Calculated properties

ordered In0.75Al0.25Sb [No. 6], +1% uniaxial strain along [100]
functional: SevenNet-l3i5 (machine-learned potential)
atomic volume: 35 Å³/atom

Sb2BP2As [No. 8]
functional: PBE+D3(BJ)
DOS within ~0.4 eV of E_F: 0.238 states/eV per atom

barium ferroniobate [No. 123], P4/mmm order with 67% unlike pairs
functional: WC
atomic volume: 13 Å³/atom

rubidium niobate [No. 6], on the lattice of KNbO3
functional: GW (G₀W₀@PBE)
computed minimum direct energy gap: 3.826 eV

ordered In0.5Al0.5Sb0.5As0.5 [No. 25]
functional: PET-MAD-S 1.6 (machine-learned potential)
atomic volume: 29 Å³/atom

yttrium orthotantalate [No. 119]
functional: LAK
computed minimum direct energy gap: 3.708 eV
expt.: YTaO4 (C2/c): optical gap = 5.0 eV (single crystal, absorption edge from Tauc plots of polarized transmittance)

BaVSe3 [No. 194], spins alternating (0001) planes
functional: LDA
ρ: 6.158 g/cm^3
average nearest-neighbor distance: 2.660 Å

tetragonal barium metatitanate
functional: GW (G₀W₀@PBE)
computed minimum direct energy gap: 3.890 eV
expt.: smallest direct gap = 3.05 eV (tetragonal, single crystal, 298 K, from k^2 extrapolation, optical absorption edge)

Ti7CN6 [No. 166], -2.4% uniaxial strain along [1-100]
functional: r²SCAN
atomic volume: 9 Å³/atom

VBiCl [No. 156]
functional: rev-vdW-DF2
mean carrier speed at the Fermi energy: 1.806 10⁵ m/s
largest on-site spin moment: 1.050 Bohr magnetons

SrZrNi4P4 [No. 12], -1.5% biaxial strain in the (100) plane, other dimensions held
functional: optB88-vdW
DOS within ~0.2 eV of E_F: 0.312 states/eV per atom

AlB3N3As [Pmm2]
functional: r2SCAN+D3(BJ)
remark: doubtful
CBM effective mass: 0.62 m_e

ordered Ga0.5Al0.5N [No. 8]
functional: SevenNet-0+D3(BJ) (machine-learned potential)
atomic volume: 11 Å³/atom

hcp elemental cadmium, at 6 GPa
functional: GGA-PBEsol
relative volume change: -7.716 %

CoTi2 [No. 225]
functional: r²SCAN
remark: doubtful: it includes the strain energy of another functional's geometry
heat of formation: 0.0 eV per atom

tungsten(IV) selenide, 2D sheet
functional: r²SCAN
remark: doubtful: the k-points may have missed a band edge, or a crossing of bands
ionization potential: 5.1 eV